crystal; symmetry; case; theory; remark; result; observed
lead zirconate titanate 50/50 (Pb2ZrTiO6); R3m; -; r²SCAN; -; formation enthalpy -2.62 eV atom⁻¹; -
indium(II) selenide (InSe); -; atomically thin sheet, uniaxially strained in-plane by -0.8%, normal to a shortest lattice vector; r²SCAN; -; CBM depth below vacuum 4.43 eV; -
BiSbSTe2; R3m; -; PBE+D3(BJ); -; "unit-cell parameter a 4.193 angstrom; unit-cell parameter c 29.16 angstrom; D_calc 6.933 g/cm³; mean nearest-neighbour distance 2.964 angstrom"; -
AuSbS2; P3m1; pressurized to 1 GPa; PET-MAD-S 1.6 (machine-learned potential); -; V/N 25.6 Å^3/atom; -
La2CdGa; Amm2; -; PET-OMAD-S (machine-learned potential); doubtful: it relaxed to a cell whose proportions differ from the given one's by over 8%; V/N 26.9 Å^3/atom; -
PdPtTe2; P-3m1; at 4 GPa; GGA-PBEsol; -; ΔV/V_0 -2.981 %; -
TiHfPb2O6; P4/mmm; -; GGA-PBEsol; -; lowest zone-centre optic mode frequency (negative when imaginary) -204.7 cm-1; -
Zr3Si3N8; R3; +1.2% biaxial strain in the (0001) plane; GGA-PBEsol; -; "unit-cell parameter a 9.292 angstrom; unit-cell parameter c 6.661 angstrom; D_calc 4.701 g/cm³; mean nearest-neighbour distance 1.814 angstrom; d_min(Si–first shell) 1.720 angstrom; maximum distance from Si to its first-shell neighbors 1.833 angstrom"; -
Al5GaSb6; P31m; -; vdW-DF-C09; doubtful: it includes the strain energy of another functional's geometry; formation enthalpy -0.12 eV atom⁻¹; -
RuPtGeSi; P21; -; BLYP; -; formation enthalpy -0.13 eV atom⁻¹; -
NiPd2CoGe4; Pm; under biaxial strain of -0.5% in the (001) plane; GGA-PBE; -; calculated energy band gap 0.00 eV; -
Tl2NCl; Pmn21; -; HSE06@PBE; -; calculated direct band gap 1.440 eV; -
HfNCl; R-3m; +1.6% biaxial strain in the (0001) plane; PBE+D3(BJ); -; low-frequency dielectric constant 11.2; -
PtBi4; P4/nbm; -; GGA-PBE; -; K_0 57 GPa; -
Mo4NbLu; F-43m; -; PET-OMat-S (machine-learned potential); -; "Hill shear modulus 51.04 GPa; VRH-averaged elastic modulus E 140.3 GPa; single-crystal elastic constant C11 246.7 GPa; single-crystal elastic constant C12 155.5 GPa; single-crystal elastic constant C44 55.03 GPa"; -
AlGa2N3; Imm2; +0.5% biaxial strain in the (001) plane; GGA-PBEsol; without LO-TO splitting; highest-frequency Γ mode without LO–TO splitting 692 cm-1; -
L11 PtCo; R-3m; -; vdW-DF-cx; not the ground state; net spin moment 0.00 μB/atom; PtCo (P4/mmm): net moment 1.2 μB/atom
TaAg2SbO6; R-3; [1-100], [0001] shear strain component = +5.4%; GGA-PBE; doubtful; orientationally averaged effective hole mass (harmonic average) 2.243 m0; -
ditantalum silicide (Ta2Si); I4/mcm; +2% (100) biaxial strain, out-of-plane dimension fixed; DFT-LDA; -; calculated energy band gap 0.00 eV; unstrained Ta2Si (I4/mcm): band gap 0 eV (metallic, no gap)
NbScSe4; P-6m2; -; DFT-LDA; -; density of electronic states g(E) within roughly 0.2 eV on either side of the Fermi level 1.012 states/eV per atom; -
Ti3HfSi8; C222; under biaxial strain of +1% in the (001) plane; GGA-PBEsol; -; "density of electronic states g(E) within roughly 0.4 eV on either side of the Fermi level 0.349 states/eV per atom; total energy per atom referenced to zero strain 2.909 meV/atom; avg. in-plane stress (+ = tension) 3.618 GPa"; -
Ru4GeSi3; R3; under biaxial strain of -2% in the (0001) plane; HSE06@PBE; doubtful: the step to a band edge, which was taken from another method's bands, may not hold here; calculated energy band gap 0.23 eV; -
hausmannite (manganomanganic oxide); -; -2.25% uniaxial deformation along [001], cell otherwise fixed; GGA-PBE; not the ground state; "maximum site-projected spin moment 4.321 μ_B; total energy per atom referenced to zero strain 2.933 meV/atom; σ (uniaxial, tension positive) -3.102 GPa"; unstrained Mn3O4 (hausmannite, I41/amd): ordered moment 3.64 μB (for Mn, 4.7 K, octahedral B site)
Mo3TiS7Se; P3m1; -; PBE+D3(BJ); -; "D_calc 4.980 g/cm³; mean nearest-neighbour distance 2.414 angstrom; unit-cell parameter a 3.198 angstrom; unit-cell parameter c 24.07 angstrom; average nearest-neighbor distance at the 6-coordinate Ti site 2.399 angstrom"; -
Ni3Co2Cu3; P-4m2; -; PET-OMat-S (machine-learned potential); -; "Hill shear modulus 73.03 GPa; VRH-averaged elastic modulus E 192.8 GPa; single-crystal elastic constant C11 229.7 GPa; single-crystal elastic constant C12 154.3 GPa; single-crystal elastic constant C13 150.4 GPa; single-crystal elastic constant C33 239.7 GPa"; -
HfY2GeO7; Cm; -; HSE; -; calculated energy band gap 6.00 eV; -
In3ZnCoCa; Cmcm; -; GGA-PBE; -; maximum site-projected spin moment 0.000 μ_B; -
germanium(II) sulfide (GeS); -; atomically thin sheet; rVV10; doubtful: it relaxed to a cell whose proportions differ from the given one's by over 8%; electron effective mass m* 0.30 m0; -
potassium lead tribromide (KPbBr3); Pm-3m; pressurized to 2 GPa; GGA-PBE; -; V/N 38.7 Å^3/atom; -
β-GaCo; -; -2.4% [110] uniaxial strain; GGA-PBE; -; lowest zone-centre optic mode frequency (negative when imaginary) 219.7 cm-1; -
TiSn3S4Se4; C2/m; -1.2% uniaxial strain along [001]; PET-OMat-S (machine-learned potential); -; "total energy per atom referenced to zero strain 0.799 meV/atom; σ (uniaxial, tension positive) -0.838 GPa"; -
scandium orthotantalate (ScTaO4); P21/c; -; GGA-PBE; -; calculated energy band gap 3.70 eV; -